Computed values

With revPBE, we obtain for cubic ZrIr (No. 221) a heat of formation of -0.8 eV/atom.

Calculations on trigonal NiPb<sub>2</sub>Se<sub>2</sub>Te (No. 156) with DFT (PBEsol) yield a heat of formation of -0.3 eV/atom.

Calculations on Sc2InAl2N5 (R3m) with DFT (PBE) (remark: doubtful: it includes the strain energy of another functional's geometry) yield a heat of formation of -1.3 eV/atom.

With DFT (PBE), we obtain for orthorhombic Sn<sub>2</sub>PbBaO<sub>6</sub> (No. 38) a heat of formation of -1.7 eV/atom.

Calculations on orthorhombic HgPbSTe (No. 25) with PET-OMAD-S (machine-learned potential) yield a heat of formation of -0.2 eV/atom.

Calculations on a sheet of Ge3BiSb5Te12 with DFT (r2SCAN) yield a heat of formation of -0.1 eV/atom.

In experiments on BiAsO4 (phase not stated), the formation enthalpy is -795.21 kJ/mol (298.15 K). Calculations on orthorhombic BiAsO<sub>4</sub> (No. 65) with DFT (r2SCAN) (remark: doubtful: it includes the strain energy of another functional's geometry) yield a heat of formation of -1.1 eV/atom.

Calculations on rhombohedral TaKS<sub>3</sub> (No. 160) with PET-OMAD-S (machine-learned potential) (remark: doubtful) yield a heat of formation of -1.1 eV/atom.

In the lab, GeF2 (P212121) shows a formation enthalpy of -157.35 kcal/mol, or -2.2745 eV/atom (298 K). Calculations on cubic GeF<sub>2</sub> (No. 225) with DFT-LDA (remark: doubtful: it includes the strain energy of another functional's geometry) yield a heat of formation of -2.1 eV/atom.

With DFT (r2SCAN), we obtain for orthorhombic PtWSi (No. 62) (remark: doubtful: it includes the strain energy of another functional's geometry) a heat of formation of -0.3 eV/atom.

With DFT (PBE), we obtain for orthorhombic Cd<sub>2</sub>MgSTe<sub>2</sub> (No. 44) a heat of formation of -0.7 eV/atom.

Calculations on hexagonal NbSbBr (No. 187) with DFT-LDA (remark: doubtful: it includes the strain energy of another functional's geometry) yield a heat of formation of -0.5 eV/atom.

Calculations on hexagonal ReMoS<sub>2</sub>Se<sub>2</sub> (No. 187) with revTPSS (remark: doubtful: it includes the strain energy of another functional's geometry) yield a heat of formation of -0.5 eV/atom.

With r2SCAN+D3(BJ), we obtain for monoclinic PtTiSe<sub>4</sub> (No. 10) a heat of formation of -0.8 eV/atom.

Calculations on monoclinic HgCd<sub>2</sub>MgTe<sub>4</sub> (No. 6) with DFT-LDA yield a heat of formation of -0.4 eV/atom.

With PET-OMat-S (machine-learned potential), we obtain for tetragonal WS<sub>3</sub> (No. 129) (remark: doubtful: it includes the strain energy of another functional's geometry) a heat of formation of -0.1 eV/atom.

With PET-OMat-S (machine-learned potential), we obtain for Cd3CoS4 (Amm2) a heat of formation of -0.5 eV/atom.

Calculations on Li2GeS3 (Cc) with SevenNet-0 (machine-learned potential) yield a heat of formation of -0.9 eV/atom.

With DFT (PBEsol), we obtain for Sc3InBN5 (R3m) (remark: doubtful: it includes the strain energy of another functional's geometry) a heat of formation of -1.1 eV/atom.

With DFT (PBE), we obtain for rhombohedral HfCaH<sub>6</sub> (No. 166) a heat of formation of -0.3 eV/atom.

Calculations on tetragonal Zn<sub>3</sub>Cd<sub>3</sub>P<sub>4</sub> (No. 111) with DFT (PBEsol) (remark: doubtful: it includes the strain energy of another functional's geometry) yield a heat of formation of 0.1 eV/atom.

Calculations on monoclinic Sn<sub>2</sub>GeSi (No. 6) with PBE+D3 yield a heat of formation of 0.1 eV/atom.

Measurements on Si3N4 (P63/m) find a formation enthalpy of -828 kJ/mol, or -1.226 eV/atom (powder, 298.15 K, fluorine combustion calorimetry). Calculations on beta-Si<sub>3</sub>N<sub>4</sub> with DFT (PBEsol) (remark: doubtful: it includes the strain energy of another functional's geometry) yield a heat of formation of -1.3 eV/atom.

With MS2, we obtain for trigonal Mo<sub>3</sub>TiCN<sub>3</sub> (No. 156) (remark: doubtful: it includes the strain energy of another functional's geometry) a heat of formation of -0.7 eV/atom.